First-principles data

According to PBE, a neutral Te vacancy (next to 4 Zn) in MgZnTe2 [P3m1] (32-atom cell) has an average outward relaxation of the first-neighbor shell around the defect of -0.053 angstrom and a largest displacement magnitude among host-lattice atoms of 1.543 angstrom.

At the PBE level, rhombohedral CdInAlO4 [R3m, rhombohedral] (remark: doubtful) shows a direction-averaged optical dielectric constant of 4.656 and a direction-averaged n(0) of 2.158.

According to PW91, CdSnO3 [C2/m] (remark: doubtful) has a hole conductivity effective mass (directional harmonic mean) of 1.466 m_e.

At the LDA level, orthorhombic Ni2GaSb [Pmn21, orthorhombic] (remark: doubtful: it includes the strain energy of another functional's geometry) shows a heat of formation of -0.2 eV per atom.

At the PET-MAD-S 1.6 (machine-learned potential) level, Bi substituting for Si (site 3 of 6) in SiGe [Pm] (1 in 12) shows an energy of substitution of 1.5 eV.

According to PBEsol, hexagonal tantalum phosphide (TaP) [P-6m2, hexagonal] has a V/N of 15 A^3/atom.

According to WC, fluorite calcium fluoride has a theoretical Eg of 7.0 eV. In the lab, it shows a band gap of 12.0 eV.

According to PBEsol, orthorhombic ordered Sc0.5In0.5N [Pmmn, orthorhombic] has a direction-averaged optical dielectric constant of 9.273 and a direction-averaged n(0) of 3.045.

According to PBEsol+D3(BJ), a neutral native Zn interstitial (Zn_i) in cubic ZnCdIn4O8 [F-43m, cubic] (28-atom supercell, elemental reference states) (remark: doubtful: it includes the strain energy of another functional's geometry) has a defect formation enthalpy ΔHf of 2.1 eV.

According to revPBE, the (11-20) surface of TiSiC2 [P3m1] (8.0 Å film) has an ionization potential of 4.3 eV.

According to PBEsol, a neutral N vacancy (next to 3 Nb and 3 Ta) in ZrTa2Nb3N6 [Cm] (36-atom cell, from the pure elements) has a defect formation enthalpy ΔHf of 2.9 eV.

At the PBE level, a 2D form of rhombohedral bismuth telluride (Bi2Te3) [R-3m, rhombohedral] (number of layers: 2) shows an ionization potential of 5.0 eV. Measurements on Bi2Te3 (R-3m) find an ionisation energy of 5.3 eV (photoemission threshold).